First-principles data

AlB6Ga2Mg3 in P3m1, trigonal by r2SCAN → volume 11.3 Å³ per atom
palmierite-type Ba3Nb2O8 in R-3m, rhombohedral by r2SCAN → volume 17.4 Å³ per atom; vs lab value: volume 17.29 Å³/atom (diffraction)
Rb2Pt3Tl5 in P6/mmm by r2SCAN → volume 39.2 Å³ per atom
Be4LaN4Rb in P4/nbm, tetragonal by r2SCAN → volume 13.2 Å³ per atom
Cd7LiO32PdRh15 in R3m, rhombohedral by r2SCAN → volume 12.1 Å³ per atom
BePtSr in P6_3/mmc, hexagonal by r2SCAN → volume 21.0 Å³ per atom
Al2La in P6/mmm, hexagonal by r2SCAN → volume 25.7 Å³ per atom
GeLaMgSb in P4/nmm, tetragonal by r2SCAN+rVV10 → volume 25.6 Å³ per atom
γ-CuI by r2SCAN+D4 → volume 26.9 Å³ per atom; vs lab value: volume 29.08 Å³/atom (diffraction)
Mo7N12W in Cm, monoclinic by r2SCAN → volume 10.0 Å³ per atom
MgNiPu in Cmcm, orthorhombic by r2SCAN → volume 21.1 Å³ per atom
NiHg in Pm-3m by PBE → volume 15.6 Å³ per atom; vs lab value: NiHg (P4/mmm): volume 13.98 Å³/atom (diffraction)
ClHY in R-3m, rhombohedral by vdW-DF-cx → volume 18.3 Å³ per atom
TlCuGa2O4 in C2 by HSE06+D3 → volume 14.1 Å³ per atom
Nd3CuAl5 in P-62m, no spin by r2SCAN → volume 21.9 Å³ per atom
Ag3NbS4 in P-43m, cubic by r2SCAN → volume 27.7 Å³ per atom
Zn2P2S6 in C2/m by r2SCAN+D4 → volume 19.9 Å³ per atom
S2TlY in P6_3/mmc, hexagonal by r2SCAN+rVV10 → volume 25.7 Å³ per atom
CdNi2Tb2 in Cmmm, orthorhombic by r2SCAN → volume 20.2 Å³ per atom
P2Th in Fm-3m, cubic by r2SCAN+rVV10 → volume 25.0 Å³ per atom
IOSc in R-3m, rhombohedral by HSE06+D3 → volume 19.4 Å³ per atom
CaCdClF3 in P4/nmm, tetragonal by r2SCAN+rVV10 → volume 14.5 Å³ per atom
Ir2PRh3Sn2 in I4mm, tetragonal by r2SCAN → volume 18.4 Å³ per atom
LuIrSb in F-43m by r2SCAN → volume 22.4 Å³ per atom
AlBiO3 in R-3, rhombohedral by r2SCAN+D4 → volume 14.2 Å³ per atom
CIn2O5 in Cm, monoclinic by r2SCAN → volume 11.3 Å³ per atom
Ga2LiZr in P4/mmm, tetragonal by r2SCAN+rVV10 → volume 16.5 Å³ per atom
CuPbTm in F-43m, cubic by r2SCAN → volume 22.4 Å³ per atom
B2HIr2K in P4/mmm, tetragonal by r2SCAN → volume 15.3 Å³ per atom
CoGeLa in Pnma, orthorhombic by r2SCAN → volume 19.7 Å³ per atom; vs lab value: CoGeLa (P4/nmm): volume 20.60 Å³/atom (diffraction)
Al3As2P in Cmc2_1, orthorhombic by r2SCAN → volume 22.1 Å³ per atom
Cl4InKTl2 in Fmm2, orthorhombic by r2SCAN+rVV10 → volume 27.2 Å³ per atom